Computed values

Calculations on neutral fluorine at an interstitial site in 4H-SiC (supercell of 32 atoms, under carbon-rich conditions) with PW91 (remark: doubtful: it includes the strain energy of another functional's geometry) yield an E<sub>form</sub> of 2.00 eV.
With DFT-PBE, we obtain for CsCl-type LiHg (Pm-3m) a lattice parameter a of 3.340 angstrom, a D<sub>calc</sub> of 9.248 g/cm3, an average nearest-neighbor distance of 2.893 angstrom and a Hg–neighbour distance averaged over the 8 closest atoms of 2.893 angstrom. Experiment gives it a = 3.294 Å (CsCl type (B2)).
Calculations on the (100) facet of CoNiCu<sub>2</sub> (I-4m2) (slab thickness = 5.3 Å) with DFT-PBEsol yield a work function Φ of 4.83 eV.
With DFT-PBEsol, we obtain for the (010) facet of C54 TiGe<sub>2</sub> (Fddd) (slab thickness = 8.5 Å) a density of states N(E) averaged over approximately E<sub>F</sub> ± 0.2 eV of 0.529 states/eV per atom.
With DFT (LDA), we obtain for the (10-10) facet of ordered Sn<sub>0.5</sub>Ge<sub>0.5</sub> (P6<sub>3</sub>mc) (3.7-Å-thick slab passivated with hydrogen) an ionization potential of 4.94 eV.
With PBE+rVV10L, we obtain for an atomically thin sheet of Bi<sub>2</sub>Te<sub>3</sub> (R-3m) (3 monolayers) an electron affinity χ of 4.57 eV. In experiments on Bi2Te3 (R-3m), the electron affinity is 5.2 eV.
Calculations on the (11-20) facet of TiNb<sub>3</sub>C<sub>2</sub>N<sub>2</sub> (P-6m2) (slab thickness = 7.6 Å) with DFT-PBE yield a work function Φ of 3.95 eV.
With DFT-PBEsol, we obtain for the (010) facet of ordered Hf<sub>0.5</sub>Ti<sub>0.5</sub>Si<sub>2</sub> (Amm2) (slab thickness = 5.4 Å) an average nearest-neighbor distance of 2.506 angstrom, a film thickness (nucleus to nucleus) of 3.836 angstrom and a smallest interatomic separation of 2.374 angstrom.
With DFT-PBEsol, we obtain for a (11-20) thin film of PdAu (≈8 Å thick, Au → Zn substitution at the outermost Au sites) a calculated bandgap of 0.00 eV.
With rVV10, we obtain for a sheet of MoO3-II (P21/m) (3 layers) a conduction-band effective mass of 0.67 m₀.
Calculations on the (010) facet of InGaS<sub>2</sub>Te (Imm2) (slab thickness = 7.5 Å) with SevenNet-0 (machine-learned potential) yield a surface formation energy of 0.28 J m⁻².
Calculations on hexagonal GeO<sub>2</sub> with rigid-ion Morse (force field) yield a mean atomic volume of 16.6 A^3/atom. When GeO2 (P3121) is measured, the volume is 13.53 Å³/atom (diffraction).